Computed values

Formula & Symmetry & System & Method & Average volume per atom [A^3/atom] & measured \\
\hline
Ba2Hf13O22 & Cmce & - & r²SCAN & 13.1 & - \\
Rh$_{5}$PtAl$_{6}$ & #65 & - & HSE12 & 13.3 & - \\
TaRhAu & #107 & - & PBEsol & 16.0 & - \\
ScAuSn & Pnma & - & PBEsol & 20.4 & ScAuSn (F-43m): volume = 22.04 Å³/atom (diffraction) \\
NbPt$_{2}$SSe$_{5}$ & #156 & at 1 GPa & r²SCAN+D3(BJ) & 20.8 & - \\
Ga$_{4}$NP$_{2}$As & #8 & under uniaxial strain of -3% in the [001] direction & PET-OMat-S (machine-learned potential) & 18.6 & - \\
Sc$_{3}$TaCo$_{4}$ & #123 & - & r²SCAN & 14.9 & - \\
Ti6CSb & R-3 & - & HSE06 & 16.0 & - \\
K$_{2}$PdH$_{3}$Cl & #38 & - & SCAN & 18.6 & - \\
MgCd$_{2}$Ni$_{2}$O$_{5}$ & #8 & - & r²SCAN & 12.3 & - \\
Sc4Ag2PdAl & R-3m & - & HSEsol+SOC & 18.9 & - \\
RhNiSi3Ge & Pm & - & PBEsol & 14.5 & - \\
Ga$_{4}$BPAs$_{4}$ & #44 & (100)-plane biaxial strain: +1% & BLYP & 22.9 & - \\
Mg$_{3}$VAl$_{9}$Si$_{5}$ & #189 & - & PBE & 17.4 & - \\
C4H5BrIN3 & P-1 & - & rVV10 & 13.7 & - \\
Ag$_{5}$Pd$_{3}$Al & #44 & - & CHGNet 0.3.0 (machine-learned potential) & 16.7 & - \\